Simulation summary

Calculations on OsNbAg2O6 (#148) with MACE-MPA-0 (machine-learned potential) (remark: without LO-TO splitting) yield a top zone-centre optical mode of 786 cm^-1.
With PET-MAD-S 1.6 (machine-learned potential), we obtain for SnCdSeTe (#156) (remark: without LO-TO splitting) a top zone-centre optical mode of 152 cm^-1.
With TPSS, we obtain for ScAlN2 (R-3m) (remark: without LO-TO splitting) a top zone-centre optical mode of 679 cm^-1.
Calculations on AlGaNSb (#156) with DFT-r2SCAN (remark: doubtful: differences from other cells or methods may come from unequal k-meshes, smearings or other settings; without LO-TO splitting) yield a top zone-centre optical mode of 684 cm^-1.
With GFN1-xTB (tight binding), we obtain for Al2PAs (Cm) (remark: without LO-TO splitting) a top zone-centre optical mode of 403 cm^-1.
With DFT-PBE, we obtain for α-germanium monotelluride (biaxial ε∥ = +0.75%, (0001) plane) (remark: without LO-TO splitting) a top zone-centre optical mode of 133 cm^-1. Experimentally, unstrained GeTe (rhombohedral ferroelectric, R3m) has a highest zone-centre phonon of 127 cm⁻¹ (Raman scattering).
With rVV10, we obtain for SnZnS2 (P-6m2) (remark: without LO-TO splitting) a top zone-centre optical mode of 345 cm^-1.
Calculations on titanium(IV) sulfide (#164) (biaxial ε∥ = +3%, (0001) plane) with PBE+D3(BJ) (remark: without LO-TO splitting) yield a top zone-centre optical mode of 353 cm^-1.
Calculations on a sheet of MoSe2 (+0.5% uniaxial strain in its plane, at right angles to a shortest lattice vector) with DFT-PBE (remark: without LO-TO splitting) yield a top zone-centre optical mode of 341 cm^-1.
With DFT-r2SCAN, we obtain for TlKCl2 (#164) (cell parameters taken from KTlBr2) (remark: without LO-TO splitting) a top zone-centre optical mode of 132 cm^-1.
Calculations on ordered W0.5Mo0.5Si2 (#3) with PET-OMat-S (machine-learned potential) (remark: without LO-TO splitting) yield a top zone-centre optical mode of 422 cm^-1.
With DFT-PBE, we obtain for Al6As2PSb3 (#157) (remark: without LO-TO splitting) a top zone-centre optical mode of 389 cm^-1.
With DFT (LDA), we obtain for ordered Mg0.5Zn0.5Te (#115) (remark: without LO-TO splitting) a top zone-centre optical mode of 281 cm^-1.
Calculations on tungsten disilicide (#191) with PET-OMat-S (machine-learned potential) (remark: without LO-TO splitting) yield a top zone-centre optical mode of 375 cm^-1. Experimentally, WSi2 (I4/mmm) has a highest zone-centre phonon of 450 cm⁻¹ (film, Raman scattering).
With DFT-PBEsol, we obtain for nickel(II) oxide (#131) (under uniaxial strain of +2% in the [100] direction) (remark: without LO-TO splitting) a top zone-centre optical mode of 675 cm^-1. In experiments on unstrained NiO (R-3m), the highest zone-centre phonon is 398.6 cm⁻¹ (295 K, infrared reflectivity).
With MACE-MPA-0 (machine-learned potential), we obtain for Cd7S5Se2 (#160) (remark: without LO-TO splitting) a top zone-centre optical mode of 271 cm^-1.
With DFT-PBEsol, we obtain for caesium hafnium iodide (#225) (remark: without LO-TO splitting) a top zone-centre optical mode of 151 cm^-1.
With DFT-PBE, we obtain for a two-dimensional structure of BiHfCl (+1% in-plane biaxial strain) (remark: without LO-TO splitting) a top zone-centre optical mode of 274 cm^-1.
With DFT-PBEsol, we obtain for GaLiSiO4 (#12) (at p = 4 GPa) (remark: without LO-TO splitting) a top zone-centre optical mode of 990 cm^-1.
With PET-MAD-S 1.6+D3(BJ) (machine-learned potential), we obtain for InSc2YN4 (#160) (remark: without LO-TO splitting) a top zone-centre optical mode of 649 cm^-1.
Calculations on NiMgPCl (#119) with MACE-MPA-0 (machine-learned potential) (remark: without LO-TO splitting) yield a top zone-centre optical mode of 418 cm^-1.
With rigid-ion Morse (force field), we obtain for SrBa2O3 (#164) (remark: without LO-TO splitting) a top zone-centre optical mode of 437 cm^-1.
With PET-MAD-S 1.6 (machine-learned potential), we obtain for Sn5GeSi4 (R3m) (remark: without LO-TO splitting) a top zone-centre optical mode of 397 cm^-1.
Calculations on ScInN2 (C2/m) with SevenNet-l3i5+D3(BJ) (machine-learned potential) (remark: without LO-TO splitting) yield a top zone-centre optical mode of 577 cm^-1.